SevenNet-0 (machine-learned potential) gives Co2AgCu (Cm, #8) (remark: doubtful: it relaxed to a cell whose proportions differ from the given one's by over 8%; without LO-TO splitting) a highest optical phonon frequency at Γ of 245 cm^-1.
Stillinger-Weber (force field) predicts that CdHgZn3S5 (R3m) (remark: without LO-TO splitting) has a highest optical phonon frequency at Γ of 454 cm^-1.
MACE-MPA-0 (machine-learned potential) gives AgCuAl (I4mm, #107) (remark: without LO-TO splitting) a highest optical phonon frequency at Γ of 230 cm^-1.
EAM (force field) gives FePtNi2 (Pmmm, #47) (remark: without LO-TO splitting) a highest optical phonon frequency at Γ of 295 cm^-1.
PBE predicts that TiPtSi2 (Pmc21, #26) (remark: without LO-TO splitting) has a highest optical phonon frequency at Γ of 445 cm^-1.
AM05 predicts that ordered In0.8Ga0.2P0.2As0.8 (I-4m2, #119) (remark: without LO-TO splitting) has a highest optical phonon frequency at Γ of 309 cm^-1.
PBE predicts that MgTiO3 (C2/m, #12) (remark: without LO-TO splitting) has a highest optical phonon frequency at Γ of 760 cm^-1. Measurements on MgTiO3 (R-3) find a highest zone-centre phonon of 714 cm⁻¹ (powder, 293 K, Raman spectroscopy).
PET-OMat-S (machine-learned potential) predicts that CuNiTe2 (P-3m1, #164) (remark: without LO-TO splitting) has a highest optical phonon frequency at Γ of 170 cm^-1.
PET-OMAD-S (machine-learned potential) gives TiPdSi2 (Pmc21, #26) (remark: without LO-TO splitting) a highest optical phonon frequency at Γ of 434 cm^-1.
PBE gives ordered CdS0.6Te0.4 (I-4m2, #119) (remark: without LO-TO splitting) a highest optical phonon frequency at Γ of 251 cm^-1.
PET-OMat-S (machine-learned potential) predicts that PtPdSi2 (Pmn21) (remark: without LO-TO splitting) has a highest optical phonon frequency at Γ of 395 cm^-1.
PBE+D3(BJ) gives Cu2GaBSe4 (I-4, #82) (remark: without LO-TO splitting) a highest optical phonon frequency at Γ of 536 cm^-1.